LDA gives InGaSTe (R3m) a computed smallest direct gap of 0.503 eV. N12 predicts that the (100) surface of Ba4SbTe2Cl (I4/mmm) (13.7 Å film) has a computed smallest direct gap of 0.790 eV. MVS predicts that a (110) slab of half-Heusler VRuSb (F-43m) (film thickness 10.6 Å) (remark: doubtful: the gap is so narrow that the bands may be crossed or inverted) has a computed smallest direct gap of 0.265 eV. sX-LDA predicts that an ultrathin sheet of MoSTe (Pmmn) (2-layer stack) has a computed smallest direct gap of 1.338 eV. PBEsol+D3(BJ) gives the (110) surface of Ga4SiO8 (C2/m) (8.5 Å film) a computed smallest direct gap of 2.246 eV. PBEsol predicts that the (11-20) surface of Ba4CaTe5 (R-3m) (7.2 Å film) has a computed smallest direct gap of 0.948 eV. PBEsol gives a (100) slab of Hg3ZnSe4 (I-42m) (film thickness 15.0 Å) a computed smallest direct gap of 0.449 eV. HSE06 predicts that the (001) surface of Sc2TiO5 (Cmcm) (15.0 Å film) has a computed smallest direct gap of 4.989 eV. SG4 predicts that a (100) slab of stannite Cu2CdGeS4 (film thickness 5.5 Å) has a computed smallest direct gap of 0.845 eV. When bulk Cu2CdGeS4 (orthorhombic wurtzite-like, Pmn21) is measured, the band gap is 2.05 eV (quoted from earlier experiment). PBEsol+D3(BJ)+SOC predicts that the (100) surface of NaBaAgSnSe4 (I-4) (7.4 Å film) has a computed smallest direct gap of 1.664 eV. HSE03 predicts that the (110) surface of Mg2CdN2 (I4/mmm) (8.8 Å film) has a computed smallest direct gap of 1.207 eV. PBEsol gives a (010) slab of LaY2ScO6 (Cm) (film thickness 3.7 Å) a computed smallest direct gap of 3.263 eV. HSE03 predicts that In4AlP4As (I-4m2) has a computed smallest direct gap of 1.409 eV and a hole mass (harmonic mean over directions) of 0.207 m_e. PBEsol gives a (100) slab of Cd2HgS2Te (I-4m2) (film thickness 8.6 Å) a computed smallest direct gap of 0.866 eV. PBEsol+D3(BJ) gives a (010) slab of Bi5Sb7 (Cm) (film thickness 13.2 Å) (remark: doubtful: the gap is so narrow that the bands may be crossed or inverted) a computed smallest direct gap of 0.269 eV. HISS+SOC predicts that BeTl2SiTe4 (I-42m) has a computed smallest direct gap of 0.804 eV and a hole mass (harmonic mean over directions) of 0.428 m_e. r²SCAN+D3(BJ)-ATM gives a (11-20) slab of CdZn3Se2Te2 (P3m1) (film thickness 8.4 Å) a computed smallest direct gap of 2.180 eV. HISS predicts that a (11-20) slab of HgZn4SeTe4 (R3m) (film thickness 6.4 Å) has a computed smallest direct gap of 2.577 eV. GW (G0W0 from r²SCAN) predicts that NaHClBr (Cm) has a computed smallest direct gap of 7.518 eV. WC gives a (010) slab of Sc2Te3 (P21/m) (film thickness 10.1 Å) a computed smallest direct gap of 0.797 eV. r²SCAN gives the (11-20) surface of CdCN2 (R-3m) (5.3 Å film) a computed smallest direct gap of 2.515 eV. N12-SX predicts that a (100) slab of SrCuSeF (P4/nmm) (film thickness 6.0 Å) has a computed smallest direct gap of 1.671 eV. As measured, SrCuSeF (P4/nmm) has an optical gap of 2.8 eV (at an unstated temperature, by optical transmission, on a film). HSE06 predicts that AuCoS2 (P63/mmc) has a computed smallest direct gap of 2.316 eV. HSE06 predicts that an ultrathin sheet of PtTeCl2 (P-1) (4-layer stack) has a computed smallest direct gap of 1.998 eV.